PET-OMAD-S (machine-learned potential) predicts that As5In6P [P3m1] ((0001) biaxial strain, ε = -1.2%) has a mean atomic volume of 27.3 Å3/atom.
rVV10 predicts that MoCrS4 [P-6m2] has a mean atomic volume of 17.6 Å3/atom.
PBE+U gives CrFO3S [Pnma] a mean atomic volume of 15.4 Å3/atom.
PBE predicts that HfSiO4 [Cmmm] (-1.2% biaxial strain in the (001) plane) has a mean atomic volume of 10.3 Å3/atom. Experimentally, unstrained HfSiO4 (I41/amd) has a volume of 10.73 Å³/atom (diffraction).
PET-MAD-S 1.6 (machine-learned potential) predicts that BaZnOSe [Pm] (+1.5% biaxial strain in the (001) plane) has a mean atomic volume of 22.6 Å3/atom.
LDA predicts that CdLi3 [Fm-3m] has a mean atomic volume of 16.5 Å3/atom.
PET-OMAD-S (machine-learned potential) predicts that RbSnI3 [Pm-3m] has a mean atomic volume of 45.6 Å3/atom. When RbSnI3 (Pnma) is measured, the volume is 41.84 Å³/atom (diffraction).
PET-MAD-S 1.6 (machine-learned potential) gives As7Ga5In2 [P1] a mean atomic volume of 24.4 Å3/atom.
PBE+D3(BJ) predicts that AuAlNBr [R3m] has a mean atomic volume of 20.0 Å3/atom.
r2SCAN+D4 gives low cristobalite (silicon(IV) oxide) (12 GPa) a mean atomic volume of 10.3 Å3/atom. When SiO2 (P41212) at ambient pressure is measured, the volume is 14.36 Å³/atom (301 K, diffraction).
PET-OMat-S (machine-learned potential) gives Ga2InP3 [Imm2] a mean atomic volume of 22.6 Å3/atom.
SevenNet-l3i5 (machine-learned potential) predicts that Ir2Ni6GeSi7 [Pm] (+0.5% biaxial strain in the (001) plane) has a mean atomic volume of 13.0 Å3/atom.
PBE gives AgNiP [Pnma] a mean atomic volume of 14.1 Å3/atom.
r2SCAN predicts that Ag2HN [R3m] has a mean atomic volume of 13.3 Å3/atom.
PBEsol gives dialuminum trisulfide [R-3c] ((0001) biaxial strain, ε = +1.5%) a mean atomic volume of 17.5 Å3/atom.
PBE gives ordered CdSe0.5Te0.5 [R3m] a mean atomic volume of 33.1 Å3/atom.
r2SCAN+rVV10 predicts that β-stannous selenide [Cmcm] has a mean atomic volume of 26.4 Å3/atom. Experimentally, SnSe (Fm-3m) has a volume of 27.27 Å³/atom (diffraction).
r2SCAN gives rock salt scandium(III) nitride a mean atomic volume of 11.4 Å3/atom. In experiments on ScN (Fm-3m), the volume is 11.39 Å³/atom (diffraction).
r2SCAN predicts that Al2GaS6Sc [R3] has a mean atomic volume of 18.4 Å3/atom.
r2SCAN gives TaNb2W3C5 [Cm] (+1% biaxial strain in the (010) plane) a mean atomic volume of 11.8 Å3/atom.
PBE predicts that MnGeO3 [R3c] (-2.4% biaxial strain in the (0001) plane) has a mean atomic volume of 10.1 Å3/atom. Experimentally, unstrained MnGeO3 (Pbca) has a volume of 12.20 Å³/atom (diffraction).
PET-OMat-S (machine-learned potential) predicts that O4TaW [P-421m] (-3% axial strain in the [100] direction) has a mean atomic volume of 12.5 Å3/atom.
r2SCAN predicts that Ga7Te10 [R32] (4 GPa) has a mean atomic volume of 28.7 Å3/atom. In experiments on Ga7Te10 (R32) at ambient pressure, the volume is 31.10 Å³/atom (diffraction).
PET-MAD-S 1.6 (machine-learned potential) gives HfMo5N6 [P-6m2] a mean atomic volume of 10.2 Å3/atom.